Computed values

According to HSE06, ZnI2 [P3m1] has a theoretical direct gap E_g^dir of 1.86 eV and a theoretical energy gap including spin-orbit interaction of 1.50 eV. Experiment gives ZnI2 (I41/acd) a band gap of 4.75 eV.
According to HSE06, NbS3-I [P-1] has a theoretical direct gap E_g^dir of 1.40 eV and a theoretical energy gap including spin-orbit interaction of 1.09 eV. In the lab, NbS3 (P-1) shows a band gap of 1.0 eV (photoconduction edge). In the lab, NbS3 (type II, P21/m) shows a band gap of 0.38 eV (Peierls (CDW) gap 2Δ, below the Peierls transition, resistivity).
According to HSE06, InBS3 [R-3c] has a theoretical direct gap E_g^dir of 1.61 eV.
According to HSE06, CaGe2O5 [Pbam] has a theoretical direct gap E_g^dir of 4.89 eV, a theoretical energy gap including spin-orbit interaction of 4.89 eV, a D_calc of 5.07 g/cm³ and an E_hull (compound itself excluded from the hull) of 5 meV/atom. When CaGe2O5 (phase not stated) is measured, the density is 4.86 g/cm³.
According to HSE06, cation-ordered rock salt NbLi3O4 has a theoretical direct gap E_g^dir of 5.52 eV and a theoretical energy gap including spin-orbit interaction of 5.51 eV.
At the HSE06 level, Sc2CuKS4 [Cmcm] shows a theoretical direct gap E_g^dir of 1.87 eV.
At the r2SCAN level, Hf3CO4 [R-3m] shows a theoretical direct gap E_g^dir of 2.24 eV.
According to HSE06, Dy4InGa3O12 [Ia-3] (remark: 4f levels left out) has a theoretical direct gap E_g^dir of 4.91 eV.
According to HSE06, CaNa3Cs4SbTe3 [P4/nmm] has a theoretical direct gap E_g^dir of 2.42 eV and a theoretical energy gap including spin-orbit interaction of 2.24 eV.
According to HSE06, GeSi [P-6m2] has a theoretical direct gap E_g^dir of 0.93 eV and a theoretical energy gap including spin-orbit interaction of 0.57 eV. Experimentally, Si0.5Ge0.5 (alloy, amorphous) has an optical gap of 1.45 eV (film, hydrogenated a-Si,Ge:H, about 50 at.% Ge, glow discharge, Tauc plot).
According to HSE06, InAgSeS [I212121] has a theoretical direct gap E_g^dir of 1.23 eV.
At the HSE06 level, Cs3SbS4 [Pnma] shows a theoretical direct gap E_g^dir of 3.41 eV and a theoretical energy gap including spin-orbit interaction of 3.41 eV.
According to HSE06, KBaScPoO6 [P4/nmm] has a theoretical direct gap E_g^dir of 2.66 eV.
At the HSE06 level, RbI [Cmcm] shows a theoretical direct gap E_g^dir of 4.79 eV. In the lab, RbI (rocksalt, Fm-3m) shows a band gap of 6.1 eV.
According to HSE06, BeZnS2 [I-42d] has a theoretical direct gap E_g^dir of 4.12 eV.
According to HSE06, alpha-AgSO4 [C2/c] has a theoretical direct gap E_g^dir of 1.97 eV.
According to r2SCAN, KHf4Nb2N9 [Cmcm] has a theoretical direct gap E_g^dir of 2.78 eV.
At the r2SCAN+rVV10 level, Al5Ga4Sb9 [I-4m2] shows a theoretical direct gap E_g^dir of 1.04 eV.
According to HSE06, Sr4AcAsSe4 [P21/m] has a theoretical direct gap E_g^dir of 1.49 eV and a theoretical energy gap including spin-orbit interaction of 1.44 eV.
At the HSE06+D3 level, SnIn2CrAs4 [I-42m] shows a theoretical direct gap E_g^dir of 0.32 eV, a D_calc of 5.55 g/cm³ and an E_hull (compound itself excluded from the hull) of 115 meV/atom.
According to HSE06, HgCu2SiTe3Se [Cm] has a theoretical direct gap E_g^dir of 0.81 eV.
According to HSE06, CaPa2HfO8 [P-42m] has a theoretical direct gap E_g^dir of 4.71 eV.
At the HSE06 level, Ga3LaSrO7 [Cmm2] shows a theoretical direct gap E_g^dir of 5.04 eV and a theoretical energy gap including spin-orbit interaction of 5.04 eV.
According to HSE06, Bi3SbTe6 [R-3m] has a theoretical direct gap E_g^dir of 0.76 eV and a theoretical energy gap including spin-orbit interaction of 0.09 eV.